DFT results

formula  symmetry  functional  result  measured
zinc-blende AlP  F-43m  PBEsol+D3(BJ)  orientationally averaged electronic relative permittivity εr,∞ 8.344; long-wavelength refractive index n∞ averaged over polarisation directions 2.889; extraordinary minus ordinary refractive index 0.000  electronic permittivity 7.54, refractive index 2.97 (at the band gap energy)
trigonal WV3S4Se2Te2  #156  r2SCAN+D3(BJ)  electronic DOS in a window of about ±0.4 eV centered on the Fermi energy 0.268 states/eV per atom; spin polarization near EF -22.45 %; largest atomic spin magnetic moment 1.199 Bohr magnetons  -